the CoAg (11-20) surface in P-6m2 (8.0 Å thick) was studied in DFT (PBE), where its net spin moment equals 0.85 Bohr magnetons per atom.

Within DFT (r2SCAN), HfTaTi2O8 in Cmm2 is found to have a net spin moment of 0.08 Bohr magnetons per atom.

MoOS in F-43m was studied in hybrid DFT (HSE06) (remark: doubtful: the cells may differ in a second way, such as a distortion that only some of them made, so their differences needn't come from the stated change), where its net spin moment equals 0.67 Bohr magnetons per atom.

awaruite (Ni3Fe) was studied in DFT (LDA), where its net spin moment equals 1.16 Bohr magnetons per atom. Experimentally, it has a saturation moment per atom of 1.2 μB (Cu3Au type, 0 K, ordered state).

Within DFT (r2SCAN), the NiCr2Te4 (001) surface in C2/m (17.9 Å thick) is found to have a net spin moment of 1.04 Bohr magnetons per atom.

Within DFT (PBE), the (110) surface of Co in Fm-3m (6.1 Å film) is found to have a net spin moment of 1.72 Bohr magnetons per atom.

Co3Sn2S2 in R-3m was studied in DFT (PBE), where its net spin moment equals 0.14 Bohr magnetons per atom. When it is measured, the saturation moment per atom is 0.12 μB (shandite, single crystal, 5 K, VSM hysteresis loop with fit).

the Fe3CoPdNi (010) surface in Cm (5.4 Å thick) was studied in DFT (PBEsol), where its net spin moment equals 1.90 Bohr magnetons per atom.

Within r2SCANh, the MnCoF4 (100) surface in Cmmm (10.1 Å thick) (remark: not the ground state) is found to have a net spin moment of 1.33 Bohr magnetons per atom.

Within DFT (PBEsol), a (001) thin film of iron monosilicide (FeSi) (approximately 9 Å thick, with Ru on the outermost Fe sites) is found to have a net spin moment of 0.13 Bohr magnetons per atom.

chromium(III) oxide chloride (CrOCl) in Pmmn was studied in LDA+U, where its net spin moment equals 1.00 Bohr magnetons per atom.

Within RPBE, the CoFe (010) surface in Cmmm (8.0 Å thick) is found to have a net spin moment of 2.24 Bohr magnetons per atom.